First-principles data

Within r2SCAN+U, Co2ScSnO6 (space group R3) is found to have a rate of change of the band gap with pressure of 1.9 meV/GPa, a theoretical derivative of the band gap with respect to ln V of -0.34 eV, a theoretical change in the smallest direct energy gap per unit volumetric strain of 0.19 eV, a log-log slope of magnetic moment versus volume of 0.91 and an inverse volume compressibility of 184 GPa.
Tm2Ba3O5Cl2 (space group I4/mmm) was studied in DFT (r2SCAN) (remark: 4f levels left out), where its rate of change of the band gap with pressure equals -20.7 meV/GPa, its theoretical derivative of the band gap with respect to ln V equals 1.46 eV, its theoretical change in the smallest direct energy gap per unit volumetric strain equals 1.42 eV and its inverse volume compressibility equals 70.4 GPa.
MnInAlSe4 (space group I-4) was studied in r2SCAN+rVV10, where its rate of change of the band gap with pressure equals 24.1 meV/GPa, its theoretical derivative of the band gap with respect to ln V equals -0.88 eV, its theoretical change in the smallest direct energy gap per unit volumetric strain equals -0.88 eV, its log-log slope of magnetic moment versus volume equals 0.05 and its inverse volume compressibility equals 36.4 GPa.
Within r2SCAN+rVV10, Ba4GeSiS8 (space group Pmc21) is found to have a rate of change of the band gap with pressure of -3.2 meV/GPa, a theoretical derivative of the band gap with respect to ln V of 0.12 eV, a theoretical change in the smallest direct energy gap per unit volumetric strain of 0.17 eV and an inverse volume compressibility of 38.8 GPa.
olivine-type Al2MgS4 was studied in DFT (r2SCAN), where its rate of change of the band gap with pressure equals -15.6 meV/GPa, its theoretical derivative of the band gap with respect to ln V equals 1.10 eV, its theoretical change in the smallest direct energy gap per unit volumetric strain equals 1.05 eV and its inverse volume compressibility equals 70.4 GPa.
Within r2SCAN+U, FeMgF4 (space group Cmmm) is found to have a rate of change of the band gap with pressure of 16.9 meV/GPa, a theoretical derivative of the band gap with respect to ln V of -1.83 eV, a theoretical change in the smallest direct energy gap per unit volumetric strain of 0.73 eV, a log-log slope of magnetic moment versus volume of 0.00 and an inverse volume compressibility of 108 GPa.
MoSmO4F (space group P21/c) was studied in DFT (r2SCAN) (remark: 4f levels left out), where its rate of change of the band gap with pressure equals 5.5 meV/GPa, its theoretical derivative of the band gap with respect to ln V equals -0.47 eV, its theoretical change in the smallest direct energy gap per unit volumetric strain equals -0.58 eV and its inverse volume compressibility equals 84.9 GPa.
Within r2SCAN+rVV10, In3AsTe3 (space group Cm) is found to have a rate of change of the band gap with pressure of 109 meV/GPa, a theoretical derivative of the band gap with respect to ln V of -3.59 eV, a theoretical change in the smallest direct energy gap per unit volumetric strain of -3.59 eV and an inverse volume compressibility of 33.1 GPa.
K3NaFeCl6 (space group C2/m) was studied in r2SCAN+U+rVV10, where its rate of change of the band gap with pressure equals -17.2 meV/GPa, its theoretical derivative of the band gap with respect to ln V equals 0.30 eV, its theoretical change in the smallest direct energy gap per unit volumetric strain equals 0.27 eV, its log-log slope of magnetic moment versus volume equals 0.01 and its inverse volume compressibility equals 17.4 GPa.
Within r2SCAN+rVV10, Sr3AsN (space group Pnma) is found to have a rate of change of the band gap with pressure of -39.1 meV/GPa, a theoretical derivative of the band gap with respect to ln V of 2.05 eV, a theoretical change in the smallest direct energy gap per unit volumetric strain of 2.05 eV and an inverse volume compressibility of 52.5 GPa.
CaTiF6 (space group Fm-3m) was studied in DFT (r2SCAN), where its rate of change of the band gap with pressure equals 37.7 meV/GPa, its theoretical derivative of the band gap with respect to ln V equals -2.40 eV, its theoretical change in the smallest direct energy gap per unit volumetric strain equals -2.40 eV and its inverse volume compressibility equals 63.9 GPa. Experimentally, it has a bulk modulus of 29 GPa (powder, 295 K, high-pressure X-ray diffraction).
FeSi2 (space group Cmce) was studied in DFT (r2SCAN), where its rate of change of the band gap with pressure equals 15.2 meV/GPa, its theoretical derivative of the band gap with respect to ln V equals -2.99 eV, its theoretical change in the smallest direct energy gap per unit volumetric strain equals -3.43 eV and its inverse volume compressibility equals 197 GPa. In experiments on FeSi2 (Cmce), the bulk modulus is 243.5 GPa.
InBa2O3Br (space group P4/nmm) was studied in DFT (r2SCAN), where its rate of change of the band gap with pressure equals 58.5 meV/GPa, its theoretical derivative of the band gap with respect to ln V equals -2.93 eV and its inverse volume compressibility equals 50.1 GPa.
Within DFT (r2SCAN), ordered Ba0.25Sr0.75TiO3 (space group P4/mmm) is found to have a rate of change of the band gap with pressure of 11.4 meV/GPa, a theoretical derivative of the band gap with respect to ln V of -2.14 eV and an inverse volume compressibility of 187 GPa.
Co2NbYSb2 (space group Pmn21) was studied in DFT (r2SCAN), where its rate of change of the band gap with pressure equals 6.0 meV/GPa, its theoretical derivative of the band gap with respect to ln V equals -0.74 eV and its inverse volume compressibility equals 124 GPa.
Within r2SCAN+rVV10, AlTe (space group Fmm2) is found to have a rate of change of the band gap with pressure of -238 meV/GPa, a theoretical derivative of the band gap with respect to ln V of 4.89 eV, a theoretical change in the smallest direct energy gap per unit volumetric strain of 0.05 eV and an inverse volume compressibility of 20.6 GPa.